First-principles data

Within GGA-PBEsol, Ti3NbN (Pm-3m) (remark: without LO-TO splitting) is found to have a highest-frequency Γ mode without LO–TO splitting of 599 cm-1.

Within r2SCAN+D3(BJ), C14H14N4O4 (P-1) (at 2 GPa) (remark: without LO-TO splitting) is found to have a highest-frequency Γ mode without LO–TO splitting of 3242 cm-1.

AgAuCdSiSe4 (I-4) was studied in GGA-PBEsol (remark: without LO-TO splitting), where its highest-frequency Γ mode without LO–TO splitting equals 388 cm-1.

Within SevenNet-l3i5 (machine-learned potential), Sc3RuCoGa4 (P-6) (remark: without LO-TO splitting) is found to have a highest-frequency Γ mode without LO–TO splitting of 248 cm-1.

Mg4ScAlO7 (P63/mmc) was studied in SevenNet-0 (machine-learned potential) (remark: without LO-TO splitting), where its highest-frequency Γ mode without LO–TO splitting equals 731 cm-1.

Within WC, CaAgTe2 (P4/mmm) (remark: without LO-TO splitting) is found to have a highest-frequency Γ mode without LO–TO splitting of 221 cm-1.

Within SevenNet-0+D3(BJ) (machine-learned potential), Pb2AlTaO6 (Fm-3m) (remark: without LO-TO splitting) is found to have a highest-frequency Γ mode without LO–TO splitting of 837 cm-1.

HfSeH2 (R3m) was studied in vdW-DF2 (remark: without LO-TO splitting), where its highest-frequency Γ mode without LO–TO splitting equals 1326 cm-1.

Within optB88-vdW, CuPo (F-43m) (remark: without LO-TO splitting) is found to have a highest-frequency Γ mode without LO–TO splitting of 158 cm-1.

TaIr3O8 (R-3) was studied in GGA-PBEsol (remark: without LO-TO splitting), where its highest-frequency Γ mode without LO–TO splitting equals 706 cm-1.

Within SevenNet-0 (machine-learned potential), La5Pb2O12 (C2/m) (remark: without LO-TO splitting) is found to have a highest-frequency Γ mode without LO–TO splitting of 541 cm-1.

half-Heusler MgPtSn was studied in MACE-MPA-0 (machine-learned potential) (remark: without LO-TO splitting), where its highest-frequency Γ mode without LO–TO splitting equals 211 cm-1.

HgF (I4/mmm) (at 1.5 GPa) was studied in HSE06+D3 (remark: without LO-TO splitting), where its highest-frequency Γ mode without LO–TO splitting equals 350 cm-1.

CS2 (P42/mnm) (at 2 GPa) was studied in LDA (remark: without LO-TO splitting), where its highest-frequency Γ mode without LO–TO splitting equals 1525 cm-1. In the lab, CS2 (Cmce) at ambient pressure shows a highest zone-centre phonon of 1530 cm⁻¹ (ATR infrared).

Within GGA-PBEsol, Ca3Cd2As4 (C2/m) (remark: without LO-TO splitting) is found to have a highest-frequency Γ mode without LO–TO splitting of 215 cm-1.

LiAlSn2O6 (Pmm2) was studied in SevenNet-l3i5 (machine-learned potential) (remark: without LO-TO splitting), where its highest-frequency Γ mode without LO–TO splitting equals 893 cm-1.

Within rVV10, C17H10N5O8Te4 (P-1) (remark: without LO-TO splitting) is found to have a highest-frequency Γ mode without LO–TO splitting of 3211 cm-1.

Within MACE-MPA-0+D3(BJ) (machine-learned potential), GaAs5Se6Te3 (P3m1) (remark: without LO-TO splitting) is found to have a highest-frequency Γ mode without LO–TO splitting of 242 cm-1.

PdPt4Ni3 (I4/mmm) was studied in GGA-PBEsol (remark: without LO-TO splitting), where its highest-frequency Γ mode without LO–TO splitting equals 250 cm-1.

Within r2SCAN+D3(BJ), C10H8Br2Cl2N2Pt (P-1) (remark: without LO-TO splitting) is found to have a highest-frequency Γ mode without LO–TO splitting of 3217 cm-1.

Ti3Co3Si2Ge (P-6) was studied in MACE-MPA-0 (machine-learned potential) (remark: without LO-TO splitting), where its highest-frequency Γ mode without LO–TO splitting equals 410 cm-1.

Within PET-OMat-S+D3(BJ) (machine-learned potential), Na2GeN2 (C2/m) (remark: without LO-TO splitting) is found to have a highest-frequency Γ mode without LO–TO splitting of 948 cm-1.

C5H8F4N2O (C2/c) (at 1.5 GPa) was studied in PET-OMat-S+D3(BJ) (machine-learned potential) (remark: without LO-TO splitting), where its highest-frequency Γ mode without LO–TO splitting equals 3074 cm-1.

ordered Hg0.8Zn0.2Se0.8Te0.2 (Imm2) was studied in Stillinger-Weber (force field) (remark: without LO-TO splitting), where its highest-frequency Γ mode without LO–TO splitting equals 298 cm-1.